| Compound | Symmetry | System | Method | Remark | Result | expt. |
|---|---|---|---|---|---|---|
| intermetallic Ta$_{6}$PtAl | Pm$\bar{3}$ | - | HSE06 | - | calculated energy band gap 0.00 eV | - |
| intermetallic LiNbIrAl | P$\bar{4}$3m | - | r2SCAN | - | DOS within ~0.4 eV of E$_{F}$ 0.323 states/eV per atom; total energy with respect to the F$\bar{4}$3m-ordered phase 342.5 meV/atom | - |
| Pt$_{2}$S$_{2}$SeTe | P2$_{1}$/m | at a pressure of 2 GPa | LDA+SOC | - | DOS within ~0.4 eV of E$_{F}$ 0.294 states/eV per atom | - |
| Pt5AlGe | P4/mmm | - | HSE06 | - | frequency of the lowest Γ-point optical mode (negative values denote imaginary frequencies) 70.41 cm-1 | - |
| intermetallic PtCu$_{2}$Al$_{3}$ | P$\bar{3}$m1 | - | r2SCAN | - | ρ 8.318 g/cc; nearest-neighbor distance averaged over all atoms 2.544 angstrom; unit cell dimension a 4.237 angstrom; c-axis length 5.177 angstrom; average nearest-neighbor distance at the 8-coordinate Pt site 2.596 angstrom | - |
| C28H26Si2 | P-1 | - | rVV10 | doubtful: the cell isn't fully relaxed | electron effective mass 3.23 m0 | - |
| Mg$_{2}$Fr$_{4}$Se$_{3}$O | Cm | - | PBEsol | - | hole conductivity effective mass (directional harmonic mean) 1.807 m0 | - |
| indium gallium phosphide (In$_{2}$Ga$_{5}$P$_{7}$) | R3m | - | AM05 | - | hole conductivity effective mass (directional harmonic mean) 0.269 m0 | - |
| SrZrTeO6 | P312 | at 3 GPa | LDA | - | electron effective mass 0.55 m0 | - |
| In2GeS4 | I-4m2 | - | PBEsol | - | calculated energy band gap 0.00 eV | - |
| Ag$_{3}$AsSe$_{3}$ | R3c | +1.5% biaxial strain parallel to (0001) | PET-MAD-S 1.6 (machine-learned potential) | - | cell volume per atom 24.1 Å³/atom | unstrained Ag3AsSe3 (R3c): volume = 23.06 Å³/atom (diffraction) |
| intermetallic CoMn | P3m1 | +1.2% biaxial strain parallel to (10$\bar{1}$0) | r²SCAN-L | - | DOS within ~0.2 eV of E$_{F}$ 1.137 states/eV per atom; average Fermi velocity 2.727 10⁵ m/s; spin polarisation near the Fermi level -16.72 %; max. atomic spin moment m$_{s}$ 1.527 μB | - |